DFT results

DFT (PBEsol) run on SbNbS4 (I-4) finished: electron effective mass = 0.88 m₀
DFT (PBEsol) run on Ni3In2S2 (R-3m), +3% uniaxial strain along [0001], other dimensions held finished: density of electronic states g(E) within roughly 0.2 eV on either side of the Fermi level = 0.536 states/eV per atom
DFT (PBEsol) run on MoW2O9 (P-3m1), +0.75% (0001) biaxial strain finished: atomic volume = 13.8 Å3/atom
CHGNet 0.3.0 (machine-learned potential) run on fluorite-type CoSi2 (Fm-3m) finished: atomic volume = 12.9 Å3/atom; vs observed: volume 12.87 Å³/atom (diffraction)
PBEsol0 run on CuNa2LiSe2 (P-6m2), -0.5% (0001) biaxial strain finished: calculated E_gap = 2.16 eV
DFT (PBE) run on Li6NBr3 (I4/m), initial symmetry I4/m finished: lattice parameter a = 6.354 Å, unit-cell parameter c = 8.919 Å, ρ = 2.724 g cm⁻³, mean nearest-neighbour distance = 2.148 Å, shortest distance between lithium and a neighbouring atom = 1.904 Å
DFT (PBEsol) run on ordered Sn1.5Ge1.5N4 (R-3m), +2.25% (0001) biaxial strain, out-of-plane dimension fixed finished: electron effective mass = 0.09 m₀
DFT (PBE) run on TiTaC2 (R3m), +1% biaxial strain in the (0001) plane finished: density of electronic states g(E) within roughly 0.2 eV on either side of the Fermi level = 0.357 states/eV per atom, mean carrier speed at the Fermi energy = 4.792 10⁵ m/s, total energy per atom referenced to zero strain = 2.459 meV atom⁻¹, half-trace of the in-plane stress tensor (compression negative) = 2.975 GPa